In experiments on ThP4O12 (phase not stated), the density is 4.08 g/cm³ (289.6 K). We ran r2SCAN on ThP4O12 (P-1) and found that its rigidity modulus is 36.1 GPa, its E-modulus is 87.2 GPa, its Poisson's ratio ν is 0.21, its mass per unit volume is 3.99 g cm⁻³, its modulus of hydrostatic compression is 48.7 GPa and its universal anisotropy factor AU is 0.25. We ran r2SCAN+U+rVV10 on RbAgFeBr5 (C2/c) and found that its electron density-of-states effective mass is 11 m₀, its 300 K effective density of conduction-band states NC is 8.7e+20 cm^-3, its ΔE to next CB (same spin) is 0.00 eV, its effective mass of holes is 2.8 m₀, its valence band DOS mass is 4.6 m₀ and its VB effective density of states at 300 K is 2.5e+20 cm^-3. When CaAuBi (P63mc) is calculated with r2SCAN+rVV10, the rigidity modulus is 27.2 GPa, the E-modulus is 70.9 GPa, the Poisson's ratio ν is 0.30, the mass per unit volume is 9.62 g cm⁻³, the modulus of hydrostatic compression is 57.9 GPa and the universal anisotropy factor AU is 0.51. When Sm2(CN2)NCl (Cmmm) is calculated with r2SCAN, the mean Bader effective charge QB of Sm is 2.02 e, the mean Bader effective charge QB of C is 1.79 e, the mean Bader effective charge QB of N is -1.67 e and the mean Bader effective charge QB of Cl is -0.81 e. In the lab, BaTiSe3 (P63/mmc) shows a band gap of 0.2 eV (polarised FTIR transmission). When BaTiSe3 (P63/mmc) is calculated with HSE06, the calculated band gap is 0.0 eV. We ran r2SCAN on η-carbide W6Co6C and found that its W 5d partial density of states at the Fermi level per eV per W atom is 0.60, its Co 3d partial density of states at the Fermi level per eV per Co atom is 0.86 and its C 2p partial density of states at the Fermi level per eV per C atom is 0.065. We ran r2SCAN+rVV10 on PuHBr2 (R3m) and found that its dNN(Pu–H) is 2.27 Å and its dNN(Pu–Br) is 2.99 Å. We ran r2SCAN+rVV10 on CsTlSeO4 (I-4) and found that its mean Bader effective charge QB of Cs is 0.90 e, its mean Bader effective charge QB of Tl is 0.83 e, its mean Bader effective charge QB of Se is 2.92 e and its mean Bader effective charge QB of O is -1.16 e. We ran r2SCAN+U+rVV10 on K2MnCl4 (potassium tetrachloromanganate(II)) (P21/c) and found that its magnetization M is 0.7 μ_B/atom. We ran r2SCAN+rVV10 on K3AlP2 (P-1) and found that its B0 is 22 GPa. We ran r2SCAN on HoPaN2Se (I4mm) and found that its electron effective mass in the ab plane is 1.3 m₀ and its electron mass parallel to the c-axis is 2.8 m₀. When LaFe4Al (Cmmm) is calculated with r2SCAN, the logarithmic derivative of the magnetic moment with respect to volume is 0.76 and the modulus of hydrostatic compression is 93.0 GPa.